Crystal & Symmetry & System & Theory & Remark & Mean atomic volume [Å³/atom] & observed \\
\hline
CuSnBi & F-43m & at 3 GPa & GAM & - & 24.8 & - \\
Cd$_{5}$S$_{4}$Te & I-4 & - & PET-OMat-S+D3(BJ) (machine-learned potential) & - & 26.9 & - \\
Hf2TiN & Immm & - & PET-OMat-S (machine-learned potential) & - & 16.3 & - \\
CH$_{2}$ClF & P2$_{1}$ & at 1 GPa & rVV10 & - & 11.8 & CH2ClF (P21) at ambient pressure: volume = 13.39 Å³/atom (30 K, diffraction) \\
WIr$_{3}$O$_{8}$ & Immm & - & TM & doubtful & 11.0 & - \\
PbSnGe$_{3}$Si$_{3}$ & Pm & +1.6% biaxial strain in the (001) plane & GGA-PBEsol & - & 25.5 & - \\
6H-CdI$_{2}$ & P3m1 & - & r²SCAN+D3(BJ) & - & 36.2 & CdI2 (R-3m): volume = 35.47 Å³/atom (diffraction) \\
WTa$_{4}$ & R-3m & - & HSE03 & - & 17.6 & - \\